First-principles data

[PBE] ordered Mg0.5Cd0.5S (space group R-3m): computed VBM–CBM gap = 1.37 eV
[r2SCAN] CsCl-type TiFe: cell volume per atom = 12.7 Å3/atom; vs observed: volume 13.18 Å³/atom (diffraction)